First-principles data

Ga4O (space group P-43m)
functional: DFT-LDA
formation energy per atom: -0.4 eV/atom

beta-Si3N4 (space group P63/m), at 4 GPa, started as P63
functional: PET-MAD-S 1.6 (machine-learned potential)
atomic volume: 10 Å³ per atom
lab value: Si3N4 (P63/m) at ambient pressure: volume 10.40 Å³/atom (295 K, diffraction)

NbMoN2 (space group P-3m1)
functional: LDA (VWN)
density of electronic states g(E) within roughly 0.2 eV on either side of the Fermi level: 0.385 states/eV per atom

KLaSn2O6 (space group P4/mmm), +1.5% (001) biaxial strain, out-of-plane dimension fixed
functional: DFT (PBE)
direction-averaged in-plane stress σ_ip (positive for tension): 4.568 GPa